DFT results

1. BiSbSeTe2, atomically thin sheet: PBE calculated smallest direct gap 1.043 eV
2. Ag2InAlSe4 [Fmm2]: MACE-MPA-0 (machine-learned potential) volume 27 Å³ per atom
3. WSeS [P-6m2]: HSE06 calculated smallest direct gap 2.059 eV [expt.: WSeS (alloy, P63/mmc): optical gap = 1.77 eV (1 layer, micro-photoluminescence peak)]
4. PbF2 [P42/mnm], at 2.5 GPa: PBEsol volume 19 Å³ per atom [expt.: PbF2 (Fm-3m) at ambient pressure: volume = 17.38 Å³/atom (diffraction)]
5. Mg2SnPBr3 [P4/mmm]: PBE+D3 volume 26 Å³ per atom
6. CoNiTi2O6 [R3], +1.5% uniaxial strain along [0001]: LAK net magnetic moment 0.5 μB per atom
7. AsGa3N4 [P3m1], on the lattice of InGa3N4: GW (G0W0 from PBE) calculated smallest direct gap 1.267 eV
8. WTeMo2O12 [P4], -0.75% biaxial strain in the (100) plane: PBEsol calculated smallest direct gap 0.729 eV
9. Fe2CoNi [P4mm]: EAM (force field) shear modulus (Hill average) 46.06 GPa, Young's modulus (Hill average) 124.6 GPa, elastic constant C11 253.0 GPa, elastic constant C12 39.24 GPa, elastic constant C13 128.3 GPa, elastic constant C33 168.2 GPa
10. WTeSe, sheet, +1.5% biaxial strain in its plane: PBEsol (remark: without LO-TO splitting) highest zone-center phonon frequency 281 cm⁻¹
11. Hf3S5Se, atomically thin sheet, +1.5% biaxial strain in its plane: HSE06 electron affinity 4.8 eV
12. PbTiO3 [R3m], +1% uniaxial strain along [0001]: PBEsol lattice constant a 5.552 Å, lattice constant c 6.966 Å, density 8.119 g/cm³, mean distance to the nearest neighbour 1.992 Å, shortest distance from O to its first shell of neighbours 1.865 Å, longest distance from O to its first shell of neighbours 2.116 Å [expt.: unstrained PbTiO3 (tetragonal, P4mm): density = 7.94 g/cm³ (calculated from crystal structure)]